Compound & Space group & System & Method & Remark & Theoretical band gap [eV] & lab value \\
\hline
LiPdP & F-43m & - & HSE12s & - & 0.0 & - \\
SrCaMgPAs & Cmc21 & P = 1.5 GPa & PBEsol & - & 0.9 & - \\
Te4AsP3Se2 & Cm & - & GW (G₀W₀@r2SCAN) & - & 0.6 & - \\
RbMgSbI6 & P312 & at 6 GPa & HSE06 & - & 2.8 & - \\
Mg2CdZn2Se5 & I-4m2 & on the lattice of Mg2CdZn2S5 & HSE06 & - & 3.1 & - \\
LaSc2AlN4 & R3m & at the lattice parameters of YSc2AlN4 & r2SCAN & - & 0.0 & - \\
La3CaMg2 & P4/mmm & - & AM05 & - & 0.0 & - \\
NbRuNiAl & F-43m & - & HSE06 & - & 0.0 & - \\
MgLa3O & Pm-3m & - & r2SCAN & - & 0.0 & - \\
BeCdGe2P4 & I-4 & - & MS2 & - & 1.4 & - \\
HgMg3Te3Se & R3m & - & DD-r2SCANH & - & 2.4 & - \\
CuAlTe2 & I-42d & at 1.5 GPa & WC & - & 1.2 & CuAlTe2 (I-42d) at ambient pressure: band gap 2.06 eV \\
Na3YO3 & Pm-3m & - & r2SCAN & - & 2.2 & - \\
AuPd2Sn & P3m1 & - & HSE06 & - & 0.0 & - \\
SrZnTeO5 & C2/c & - & HSE06 & - & 3.7 & - \\
La2Al2S & R-3m & - & HSE06 & - & 0.0 & - \\
Rb3LuCl6 & R-3 & - & HSE06 & doubtful: two programs disagree under PBEsol & 6.4 & - \\
MgZn3S4 & Pmm2 & - & PBEsol & - & 2.3 & Zn0.75Mg0.25S (alloy, P63mc): band gap 3.95 eV (film, 300 K, optical transmission) \\
Mo2BSi & P63/mmc & on the lattice of Mo2BGe & HSE06 & - & 0.0 & - \\
VWAl & I4mm & - & rev-vdW-DF2 & - & 0.0 & - \\
GaAlNP & P3m1 & -0.75% [11-20] uniaxial strain & SOGGA11 & - & 0.0 & - \\
Li2ThSnSe4 & P2/m & biaxially strained by -3% in the (001) plane & HSE06 & - & 1.0 & - \\
Cd2Zn3S2Te3 & R3m & P = 1 GPa & DD-r2SCANH & - & 1.2 & - \\
PbSi3Ge4 & R3m & biaxially strained by -1.5% in the (0001) plane & rev-vdW-DF2 & - & 0.0 & - \\
BaGeP2S8 & C2/m & - & HSE06 & doubtful & 0.3 & - \\
CsRbTe & P4/nmm & - & WC & - & 1.9 & - \\
CaMg2AsBi & P3m1 & - & TASK & - & 1.9 & - \\
LaCu2BiO2Se2 & P4mm & - & PBEsol & - & 0.3 & - \\
HgZnCdSe3 & Cc & -2% [010] uniaxial strain & HSE06 & - & 1.1 & - \\
MgZnO2 & I41/amd & -1.6% uniaxial strain along [001] & HSE12s & - & 4.3 & Mg0.5Zn0.5O (alloy): band gap 4.5 eV (film, metastable solid solution) \\
Si5CGe4 & R3m & -3% uniaxial strain along [0001], other dimensions held & GFN1-xTB (tight binding) & - & 0.0 & - \\
Cs2CdS2 & Ibam & - & PBEsol & - & 2.3 & - \\